Simulation summary

* Y2MnNi4As3 (P-4m2, No. 115), at the lattice parameters of Y2MnNi4P3: GGA-PBEsol N(E) within ~0.2 eV of E_F 0.587 states/eV per atom, spin polarization around the Fermi energy 3.59 %, largest local spin magnetic moment μ_spin 2.742 μ_B
* HoAl2 (Fd-3m): DFT-LDA (remark: not the ground state) N(E) within ~0.2 eV of E_F 5.355 states/eV per atom, spin polarization around the Fermi energy -88.55 %, largest local spin magnetic moment μ_spin 3.562 μ_B [experiment: ordered moment = 8.6 μB (for Ho, polarized neutron diffraction)]
* CoNi2CuSn4 (P3m1): HLE17 N(E) within ~0.2 eV of E_F 0.583 states/eV per atom
* Co2MnPd (P4/nmm, No. 129): DFT-LDA N(E) within ~0.2 eV of E_F 1.416 states/eV per atom, spin polarization around the Fermi energy -5.13 %, Voigt–Reuss–Hill shear modulus 84.91 GPa, Young's modulus (Voigt–Reuss–Hill average) 226.7 GPa, second-order elastic constant C11 293.3 GPa, second-order elastic constant C12 170.0 GPa
* SrNiGa2 (Cmcm, No. 63): r²SCAN N(E) within ~0.2 eV of E_F 0.554 states/eV per atom
* Ni5IrGe3 (Amm2, No. 38): DFT-LDA N(E) within ~0.2 eV of E_F 0.392 states/eV per atom
* PdNiSn2 (P4mm, No. 99): DFT-LDA N(E) within ~0.2 eV of E_F 0.390 states/eV per atom, avg. Fermi velocity v_F 5.958 10⁵ m/s
* VSn (P6/mmm, No. 191), +2% (10-10) biaxial strain: GGA-PBEsol N(E) within ~0.2 eV of E_F 0.861 states/eV per atom, E_strained − E_unstrained 10.80 meV/atom, mean in-plane stress σ_∥ (positive = tensile) 4.377 GPa
* TaPd (P4/nmm), -2% uniaxial strain along [100]: r²SCAN N(E) within ~0.2 eV of E_F 0.527 states/eV per atom, avg. Fermi velocity v_F 4.638 10⁵ m/s, E_strained − E_unstrained 2.315 meV/atom, σ_uniaxial (tensile > 0) -2.325 GPa
* Bi2STeH2 (P-3m1, No. 164): MS1 N(E) within ~0.2 eV of E_F 0.088 states/eV per atom
* TiC (P63/mmc), at 6 GPa: BLYP N(E) within ~0.2 eV of E_F 0.262 states/eV per atom, avg. Fermi velocity v_F 4.045 10⁵ m/s
* CrCoPt2 (P4/mmm, No. 123), +3% (001) biaxial strain: HSE12s (remark: doubtful: it relaxed to a cell whose proportions differ from the given one's by over 8%) N(E) within ~0.2 eV of E_F 0.709 states/eV per atom, spin polarization around the Fermi energy -0.05 %, largest local spin magnetic moment μ_spin 3.778 μ_B, E_strained − E_unstrained 173.2 meV/atom, mean in-plane stress σ_∥ (positive = tensile) 5.290 GPa
* NiCu4Al5 (P3m1, No. 156): mBEEF N(E) within ~0.2 eV of E_F 0.358 states/eV per atom
* Sc2TeS (R-3m, No. 166): PBEsol+SOC N(E) within ~0.2 eV of E_F 0.461 states/eV per atom
* Mg3Y3PtCuAl (P-6, No. 174): WC (remark: doubtful) N(E) within ~0.2 eV of E_F 0.824 states/eV per atom
* Sr2InBi5 (I4/mmm): vdW-DF2 N(E) within ~0.2 eV of E_F 0.641 states/eV per atom
* 1T-ZrTe2 (P-3m1, No. 164), under uniaxial strain of +1.6% in the [1-100] direction, other dimensions fixed: rev-vdW-DF2 N(E) within ~0.2 eV of E_F 0.326 states/eV per atom, avg. Fermi velocity v_F 4.475 10⁵ m/s, E_strained − E_unstrained 1.540 meV/atom, σ_uniaxial (tensile > 0) 1.130 GPa
* LaSi4C4 (P-6m2, No. 187): r²SCAN N(E) within ~0.2 eV of E_F 0.331 states/eV per atom
* MnFe5Pd2 (Pmmm, No. 47): GGA-PBEsol N(E) within ~0.2 eV of E_F 0.823 states/eV per atom, spin polarization around the Fermi energy -43.61 %, largest local spin magnetic moment μ_spin 3.342 μ_B
* Ga5N2As2Sb (Cm, No. 8): r²SCAN N(E) within ~0.2 eV of E_F 0.086 states/eV per atom
* CrFeH (Pmma, No. 51), +0.75% (100) biaxial strain: GAM N(E) within ~0.2 eV of E_F 0.846 states/eV per atom, E_strained − E_unstrained 1.034 meV/atom, mean in-plane stress σ_∥ (positive = tensile) 4.145 GPa
* NbPt2Se3Te3 (Cm, No. 8), under an applied pressure of 4 GPa: DFT-LDA (remark: doubtful: the average over energy may be far from the value at the Fermi level itself, and can even change the other way) N(E) within ~0.2 eV of E_F 0.514 states/eV per atom
* Sc4AgNi2Hg (R-3m): BLYP N(E) within ~0.2 eV of E_F 0.793 states/eV per atom
* CdMoN2 (P63mc), -1.5% uniaxial strain along [0001]: r²SCAN N(E) within ~0.2 eV of E_F 0.126 states/eV per atom, σ_uniaxial (tensile > 0) -6.455 GPa
* TiTa4Mn5 (P4/mmm, No. 123): r2SCAN-L N(E) within ~0.2 eV of E_F 0.593 states/eV per atom
* Sn3Se4Te2 (P3m1, No. 156), at the lattice parameters of Mo3Se4Te2: optB88-vdW N(E) within ~0.2 eV of E_F 0.571 states/eV per atom
* CaSb2RuO6 (R3, No. 146), uniaxial [0001] strain of -4.5%: GGA-PBEsol N(E) within ~0.2 eV of E_F 0.445 states/eV per atom, spin polarization around the Fermi energy -81.57 %, largest local spin magnetic moment μ_spin 1.079 μ_B, E_strained − E_unstrained 4.180 meV/atom, σ_uniaxial (tensile > 0) -2.189 GPa
* Y2Cu2Cd (Immm, No. 71): GGA-PBEsol N(E) within ~0.2 eV of E_F 0.785 states/eV per atom
* La4AsPTe2 (Pmm2), -2% biaxial strain in the (001) plane: optB88-vdW N(E) within ~0.2 eV of E_F 0.303 states/eV per atom
* Ta2CrMn (Fm-3m, No. 225): HSE N(E) within ~0.2 eV of E_F 0.742 states/eV per atom, avg. Fermi velocity v_F 4.390 10⁵ m/s
* GeTe (P63/mmc, No. 194): TASK N(E) within ~0.2 eV of E_F 0.166 states/eV per atom, avg. Fermi velocity v_F 5.733 10⁵ m/s
* SrSi6 (P4/mmm, No. 123): r²SCAN N(E) within ~0.2 eV of E_F 0.498 states/eV per atom